According to r2SCAN, the (11-21) surface of CaPdPb in P-62m has a r2SCAN E$_{ads}$(H$_{2}$S, molecular) of -0.57 eV.
At the r2SCAN level, a dilute Rh solute in Mo4N3 in Imm2 shows an enthalpy of solution of Rh of 1.01 eV, an enthalpy of dissolution per Rh atom at saturation of 1.39 eV and a change in supercell volume due to one Rh atom of 0.2 Å³.
At the r2SCAN level, orthorhombic Hf$_{10}$Ga$_{3}$Sb$_{3}$ in Fmm2 shows an E$_{form}$ of -0.6 eV/atom.
Experiment gives MgTa2O6 (P42/mnm) a volume of 11.38 Å³/atom (diffraction). According to LDA, MgTa2O6 in P42/mnm (compare: structure) has a LDA equilibrium volume of 11.09 Å^3/atom and a LDA formation energy of -3.200 eV/atom.
According to r²SCAN+rVV10, tetragonal CaY$_{2}$O$_{2}$ (103) in I4/mmm has a surface energy per unit area of 0.8 J/m².
According to r2SCAN, tetragonal Pr$_{2}$CdSi$_{2}$ (100) in P4/mbm has a surface energy per unit area of 1.2 J/m².
According to HSE06, rhombohedral ordered Sn$_{0.125}$Ge$_{0.875}$Te in R3m has a theoretical E$_{g}$ (with SOC) of 0.51 eV.
At the PBE0 level, monoclinic Ba(C$_{2}$H$_{2}$O$_{4}$)(C$_{2}$O$_{4}$)·2H$_{2}$O in C2/c shows an average volume per atom of 11 Å^3/atom.
According to r2SCAN, Ag as a dilute alloying solute in monoclinic V$_{9}$Fe$_{3}$Ga$_{4}$ in Pm has an enthalpy of solution of Ag of 0.98 eV, an enthalpy of dissolution per Ag atom at saturation of 0.98 eV and a change in supercell volume due to one Ag atom of 5.2 Å³.
At the r²SCAN+U level, V2Mo2O11 in C2/c shows a density of 3.06 g/cm3 and an E$_{hull}$ (compound itself excluded from the hull) of 79 meV per atom.
According to r2SCAN, Ba2NbF8 in Pnma has a density of 5.39 g/cm3, an E$_{hull}$ (compound itself excluded from the hull) of -20 meV per atom and an atomization energy per atom of 5.45 eV/atom.
According to r2SCAN, hexagonal Sm$_{2}$RhGe$_{3}$ in P6$_{3}$/mmc has an average volume per atom of 21 Å^3/atom.
According to r²SCANh, triclinic Ag$_{16}$Cu$_{8}$OsO$_{4}$(PO$_{4}$)$_{7}$ in P1 has a theoretical electronic band gap of 1.2 eV.
According to r2SCAN, tetragonal Be$_{8}$Cd$_{7}$PbSn$_{16}$P$_{32}$ (112) in P$\bar{4}$ has a surface energy per unit area of 0.7 J/m².
At the r2SCAN level, hexagonal Ni$_{5}$GeAs in P6$_{3}$cm shows a theoretical electronic band gap of 0.0 eV.
According to r²SCAN+U, CaTiO3 in R-3 has a mass loss as O$_{2}$ in the first decomposition step of 5.9 %.
Experimentally, LiInSe2 (orthorhombic, Pna21) has a band gap of 2.86 eV (direct). According to HSE06+D3, chalcopyrite LiInSe$_{2}$ in I$\bar{4}$2d has a theoretical electronic band gap of 2.7 eV.
According to r2SCAN, hexagonal Li$_{3}$Pd$_{3}$Be$_{2}$ in P$\bar{6}$2m has an E$_{form}$ of -0.5 eV/atom.
At the HSE06 level, neutral V$_{\mathrm{S}}$ in orthorhombic PtGeS in Pca2$_{1}$ shows a change in net spin moment caused by a single vacancy of 0.00 μ_B.
According to r2SCAN, orthorhombic Zr$_{4}$SiC$_{2}$ (130) in Cmcm (remark: on (130), with the saddle 0.66 eV below the gas) has a kinetic barrier to dissociative adsorption of NH$_{3}$ gas with the r2SCAN meta-GGA of 0.00 eV.
According to r²SCAN, from the Fermi surface, rhombohedral Ti$_{2}$Ta$_{4}$Al$_{7}$ in R$\bar{3}$m has an average plasma frequency ω$_{p}$ of 2.95 eV.
At the r2SCAN level, hexagonal AcCu$_{3}$ in P6$_{3}$/mmc shows an average volume per atom of 20 Å^3/atom.
At the r2SCAN level, orthorhombic AuSi in Imma shows a density of 6.94 g/cm3, an E$_{hull}$ (compound itself excluded from the hull) of 333 meV per atom, an atomization energy per atom of 3.72 eV/atom and a density of states at the Fermi level of 0.32 per eV per atom.
At the r2SCAN level, the (30-31) surface plane of Ga2Ni3Tm in P6/mmm shows a r2SCAN E$_{ads}$(H$_{2}$S, molecular) of -0.94 eV.